At the SevenNet-0 (machine-learned potential) level, YRu2Cd3 [#191] (under 5 GPa pressure) shows a volume of 19.7 Å³ per atom.
According to AM05, Fe12Mn3Ni [Pm-3m] has a density of states within about 0.4 eV of the Fermi level of 1.401 states/eV per atom, a spin polarisation near the Fermi level of 8.15 % and a largest spin moment on one atom of 2.725 μB.
According to DFT-HSE06, BiMoN3 [#40] (under uniaxial strain of +1% in the [100] direction) has a calculated band gap of 1.36 eV.
According to rev-vdW-DF2, P2S2Se [#166] has a lowest optical phonon at the zone centre (negative if imaginary) of -168.0 cm⁻¹.
At the rMS-RPBEl level, K2NiF4-type La2NiO4 (under uniaxial strain of +4.5% in the [001] direction) (remark: not the ground state) shows a calculated band gap of 0.00 eV. When unstrained La2NiO4 (K2NiF4 type, I4/mmm) is measured, the band gap is 4.0 eV.
According to DFT-HSE06, Pd2Si [#189] (+1.5% strain along the [11-20] axis, no transverse cell relaxation) has a density of states within about 0.2 eV of the Fermi level of 0.165 states/eV per atom, an energy relative to the unstrained cell of 2.411 meV/atom and a uniaxial stress, positive in tension of 3.591 GPa.
According to DFT-PBEsol, CdZnS2 [#115] (+0.8% (110) biaxial strain) has a static dielectric constant of 9.7.
At the DFT-PBEsol level, Y4AsC2Se [P2/m] shows a formation energy of -0.99 eV per atom.
At the WC level, Ca2HfTiO6 [#87] (remark: doubtful: it includes the strain energy of another functional's geometry) shows a formation energy of -3.28 eV per atom.
At the DFT-PBEsol level, Ru11Si5 [#221] shows a formation energy of -0.20 eV per atom.
According to DFT-r2SCAN, Cd4Ag4Bi3Sb [#107] (remark: without LO-TO splitting) has a highest zone-center phonon of 123 cm⁻¹.
At the SevenNet-l3i5 (machine-learned potential) level, Hg2Sn2AsSb3 [Amm2] shows a highest zone-centre vibration of the computed cell of 202.7 cm⁻¹ and an energy relative to the C2 order of 19.63 meV/atom.
According to DFT-HSE06, Nb2WHfO8 [#65] (lattice parameters set to Nb2WTiO8 values) (remark: doubtful) has a calculated band gap of 0.35 eV.
According to DFT-HSE06, ScAg2SbS4 [P2/m] has a calculated smallest direct gap of 1.631 eV and a median energy of the optical transitions of 4.232 eV.
According to SevenNet-0 (machine-learned potential), TiMnFe4 [F-43m] (+2.25% shear strain between [001] and [110]) has an energy relative to the unstrained cell of 1.284 meV/atom and a shear stress of 1.475 GPa.
According to DFT-r2SCAN, LiMgPdSn-type CrFeCoGe has a formation energy of 0.06 eV per atom.
At the rev-vdW-DF2 level, H4CuO2Cl2 [#53] (under 2.5 GPa pressure) (remark: doubtful) shows an electron effective mass of 1.85 electron masses.
According to DFT-PBEsol, Mg2Sc3MnS8 [#166] (under 2 GPa pressure) has a magnetic moment of 0.29 μB per atom.
At the PET-OMat-S (machine-learned potential) level, Y2PdAu3Ga4 [#115] shows a volume of 19.7 Å³ per atom.
At the SOGGA11-X level, CuF3 [#12] ([010]–[001] shear strain: +4.5%) (remark: doubtful: the result may have an error that comes from the set-up or the analysis) shows an onset of strong absorption (10 per μm) of 6.601 eV, a reflectance at 589 nm of 5.614 %, a refractive index at 589 nm of 1.621, a refractive index at 193 nm of 2.232 and an extinction coefficient at 193 nm of 0.006.
At the DFT-r2SCAN level, Co2Fe2Ni3 [#8] shows a formation energy of -0.04 eV per atom.
According to PET-OMat-S (machine-learned potential), Co6TaSi4 [#187] has a formation energy of -0.52 eV per atom.
According to DFT-r2SCAN, Cr3As2O8 [#2] (remark: not the ground state) has an electron effective mass of 0.54 electron masses.
According to DFT-PBEsol, cubic CaF2 (+3% (110) biaxial strain) has a volume of 13.7 Å³ per atom. Experimentally, unstrained CaF2 (Fm-3m) has a volume of 13.58 Å³/atom (diffraction).
According to TM, ThSi2-type YSi2 [#141] has a calculated band gap of 0.00 eV. Measurements on YSi2 (phase not stated) find a band gap of 0 eV (metallic, no gap).
According to DFT-r2SCAN, HgZn4S3Se2 [#44] (-1.2% (100) biaxial strain) has a volume of 21.7 Å³ per atom.
According to DFT-PBEsol, hexagonal close-packed Nb has a volume of 18.0 Å³ per atom. In the lab, Nb (Im-3m) shows a volume of 18.07 Å³/atom (diffraction).
According to DFT-r2SCAN, Co6Ag [#12] has a volume of 11.8 Å³ per atom.
According to DFT-r2SCAN, Ta5W2 [I4/mmm] has a density of 17.34 g/cm³, a mean distance to the nearest neighbour of 2.813 Å, a lattice constant a of 3.242 Å, a lattice constant c of 23.19 Å and a mean distance from the W site to its 8 nearest neighbours of 2.785 Å.
According to vdW-DF-cx, Cs2Rb2KCuSb2 [#166] (remark: doubtful: it includes the strain energy of another functional's geometry) has a formation energy of -0.47 eV per atom.
According to LAK, GaIn5As3Sb3 [#25] (under uniaxial strain of +1.2% in the [100] direction) has a calculated band gap of 0.15 eV.
At the optPBE-vdW level, AgCu3Au3In [#187] (under 6 GPa pressure) shows a calculated band gap of 0.00 eV.